Computed values

Cu₂ZnSiSe₂S₂ [P1], temperature: 300 / Boltzmann equation in r2SCAN / orientation-averaged phonon thermal conductivity at 300 K from r²SCAN Boltzmann transport calculations 5.02 W m⁻¹ K⁻¹ / smallest eigenvalue of the κ_L tensor at 300 K (r2SCAN-BTE) 4.74 W m⁻¹ K⁻¹ / κ_L,max/κ_L,min at 300 K (r2SCAN, BTE) 1.11 / average phonon broadening relative to mode frequency at 300 K from the BTE with the r2SCAN functional 2.58 % / r2SCAN BTE coherent share of κ_lat at 300 K 1.94 %
stannite Cu₂CdSiTe₄ [I-42m], temperature: 300 / Boltzmann equation in r2SCAN / orientation-averaged phonon thermal conductivity at 300 K from r²SCAN Boltzmann transport calculations 4.90 W m⁻¹ K⁻¹ / smallest eigenvalue of the κ_L tensor at 300 K (r2SCAN-BTE) 4.13 W m⁻¹ K⁻¹ / κ_L,max/κ_L,min at 300 K (r2SCAN, BTE) 1.28 / average phonon broadening relative to mode frequency at 300 K from the BTE with the r2SCAN functional 1.48 %
Y2ZrO5 [Pnma], temperature: 300 / Boltzmann equation in r2SCAN / orientation-averaged phonon thermal conductivity at 300 K from r²SCAN Boltzmann transport calculations 5.58 W m⁻¹ K⁻¹ / smallest eigenvalue of the κ_L tensor at 300 K (r2SCAN-BTE) 4.32 W m⁻¹ K⁻¹ / κ_L,max/κ_L,min at 300 K (r2SCAN, BTE) 1.87 / mean relative phonon linewidth at 300 K (r2SCAN) 2.4 % / r2SCAN BTE coherent share of κ_lat at 300 K 10.00 %
RbZnAuS₂ [Cccm], temperature: 300 / Boltzmann equation in r2SCAN / orientation-averaged phonon thermal conductivity at 300 K from r²SCAN Boltzmann transport calculations 0.83 W m⁻¹ K⁻¹ / minimum over directions of the r2SCAN lattice thermal conductivity (LTC) at 300 K 0.36 W m⁻¹ K⁻¹ / ratio of the largest to the smallest principal lattice thermal conductivity at 300 K calculated with r2SCAN 3.21 / mean relative phonon linewidth at 300 K (r2SCAN) 3.5 % / r2SCAN BTE coherent share of κ_lat at 300 K 12.35 %
Y₃GaTe₂ [C2/m], temperature: 300, grain: 20 / Boltzmann equation in r2SCAN (remark: without scattering by electrons; metallic, and in good metals electrons carry most of the heat; the lattice part leaves out scattering by electrons, so may be too high) / orientation-averaged phonon thermal conductivity at 300 K from r²SCAN Boltzmann transport calculations 9.23 W m⁻¹ K⁻¹ / smallest eigenvalue of the κ_L tensor at 300 K (r2SCAN-BTE) 8.69 W m⁻¹ K⁻¹ / κ_L,max/κ_L,min at 300 K (r2SCAN, BTE) 1.14 / isotropically averaged lattice contribution to the thermal conductivity for a crystallite size of 20 nm at 300 K (DFT, r2SCAN) 3.81 W m⁻¹ K⁻¹
CuSnIrS₄ [P4₁22], temperature: 300 / Boltzmann equation in r2SCAN+rVV10 / orientation-averaged phonon thermal conductivity at 300 K from r²SCAN Boltzmann transport calculations 8.17 W m⁻¹ K⁻¹ / smallest eigenvalue of the κ_L tensor at 300 K (r2SCAN-BTE) 7.87 W m⁻¹ K⁻¹ / κ_L,max/κ_L,min at 300 K (r2SCAN, BTE) 1.12 / mean relative phonon linewidth at 300 K (dispersion-corrected r2SCAN) 0.9 %
Li2Si2O5 [Pbcn], temperature: 300 / Boltzmann equation in r2SCAN / orientation-averaged phonon thermal conductivity at 300 K from r²SCAN Boltzmann transport calculations 8.09 W m⁻¹ K⁻¹ / mean relative phonon linewidth at 300 K (r2SCAN) 1.7 % / r2SCAN BTE coherent share of κ_lat at 300 K 8.75 %
Ag₂MgSiTe₄ [I-42m] / Boltzmann equation in r2SCAN / orientation-averaged phonon thermal conductivity at 300 K from r²SCAN Boltzmann transport calculations 1.20 W m⁻¹ K⁻¹ / smallest eigenvalue of the κ_L tensor at 300 K (r2SCAN-BTE) 0.95 W m⁻¹ K⁻¹ / κ_L,max/κ_L,min at 300 K (r2SCAN, BTE) 1.39 / average phonon broadening relative to mode frequency at 300 K from the BTE with the r2SCAN functional 3.86 % / r2SCAN BTE coherent share of κ_lat at 300 K 7.48 %
Zn₄TeSe₂S [R3m], temperature: 300 / Boltzmann equation in r2SCAN / orientation-averaged phonon thermal conductivity at 300 K from r²SCAN Boltzmann transport calculations 10.05 W m⁻¹ K⁻¹ / smallest eigenvalue of the κ_L tensor at 300 K (r2SCAN-BTE) 8.72 W m⁻¹ K⁻¹ / κ_L,max/κ_L,min at 300 K (r2SCAN, BTE) 1.23 / mean relative phonon linewidth at 300 K (r2SCAN) 1.6 %
Cu₂BeGeTe₄ [I-42m], temperature: 300 / Boltzmann equation in r2SCAN (remark: without scattering by electrons) / orientation-averaged phonon thermal conductivity at 300 K from r²SCAN Boltzmann transport calculations 13.60 W m⁻¹ K⁻¹ / minimum over directions of the r2SCAN lattice thermal conductivity (LTC) at 300 K 12.11 W m⁻¹ K⁻¹ / ratio of the largest to the smallest principal lattice thermal conductivity at 300 K calculated with r2SCAN 1.18
InGeTe₃ [R-3], temperature: 300 / Boltzmann equation in r2SCAN+rVV10 / orientation-averaged phonon thermal conductivity at 300 K from r²SCAN Boltzmann transport calculations 1.78 W m⁻¹ K⁻¹ / smallest eigenvalue of the κ_L tensor at 300 K (r2SCAN-BTE) 0.72 W m⁻¹ K⁻¹ / lattice thermal conductivity anisotropy κ_max/κ_min at 300 K (dispersion-corrected r2SCAN) 3.21 / mean relative phonon linewidth at 300 K (dispersion-corrected r2SCAN) 2.7 % / r2SCAN BTE coherent share of κ_lat at 300 K 5.69 %; vs experiment: thermal conductivity = 0.75 W/(m K) (polycrystal, 95% dense, 295 K, laser flash)
14H-SiC [P3m1], temperature: 300, grain: 1 / Boltzmann equation in r2SCAN / orientation-averaged phonon thermal conductivity at 300 K from r²SCAN Boltzmann transport calculations 339.20 W m⁻¹ K⁻¹ / average phonon broadening relative to mode frequency at 300 K from the BTE with the r2SCAN functional 0.14 % / r2SCAN BTE coherent share of κ_lat at 300 K 0.52 % / r2SCAN-BTE mean phonon thermal conductivity κ_ph at 300 K with 1 nm grains 3.27 W m⁻¹ K⁻¹; vs experiment: SiC (4H, P63mc): thermal conductivity = 4.9 W/(cm K), or 490 W/(m K) (very high purity, lightly n-type)
Zn₄Se₃S [P-43m], temperature: 300 / Boltzmann equation in r2SCAN+rVV10 / orientation-averaged phonon thermal conductivity at 300 K from r²SCAN Boltzmann transport calculations 17.80 W m⁻¹ K⁻¹ / smallest eigenvalue of the κ_L tensor at 300 K (r2SCAN-BTE) 17.80 W m⁻¹ K⁻¹ / κ_L,max/κ_L,min at 300 K (r2SCAN, BTE) 1.00 / average phonon broadening relative to mode frequency at 300 K from the BTE with the r2SCAN functional 1.30 % / r2SCAN BTE coherent share of κ_lat at 300 K 2.00 %
Lu₆WO₁₂ [R-3], temperature: 300 / Boltzmann equation in r2SCAN / orientation-averaged phonon thermal conductivity at 300 K from r²SCAN Boltzmann transport calculations 4.23 W m⁻¹ K⁻¹ / smallest eigenvalue of the κ_L tensor at 300 K (r2SCAN-BTE) 3.92 W m⁻¹ K⁻¹ / κ_L,max/κ_L,min at 300 K (r2SCAN, BTE) 1.24 / average phonon broadening relative to mode frequency at 300 K from the BTE with the r2SCAN functional 2.43 % / r2SCAN BTE coherent share of κ_lat at 300 K 11.05 %
Zn2TeS [I-42d], temperature: 300 / Boltzmann equation in r2SCAN+rVV10 / orientation-averaged phonon thermal conductivity at 300 K from r²SCAN Boltzmann transport calculations 14.01 W m⁻¹ K⁻¹ / smallest eigenvalue of the κ_L tensor at 300 K (r2SCAN-BTE) 14.00 W m⁻¹ K⁻¹ / κ_L,max/κ_L,min at 300 K (r2SCAN, BTE) 1.00 / average phonon broadening relative to mode frequency at 300 K from the BTE with the r2SCAN functional 1.33 % / r2SCAN BTE coherent share of κ_lat at 300 K 1.00 %
Y3CoO6 [R-3], temperature: 300, grain: 20 / Boltzmann equation in r2SCAN / orientation-averaged phonon thermal conductivity at 300 K from r²SCAN Boltzmann transport calculations 11.64 W m⁻¹ K⁻¹ / smallest eigenvalue of the κ_L tensor at 300 K (r2SCAN-BTE) 9.27 W m⁻¹ K⁻¹ / κ_L,max/κ_L,min at 300 K (r2SCAN, BTE) 1.38 / average phonon broadening relative to mode frequency at 300 K from the BTE with the r2SCAN functional 1.21 % / r2SCAN BTE coherent share of κ_lat at 300 K 3.29 % / isotropically averaged lattice contribution to the thermal conductivity for a crystallite size of 20 nm at 300 K (DFT, r2SCAN) 3.32 W m⁻¹ K⁻¹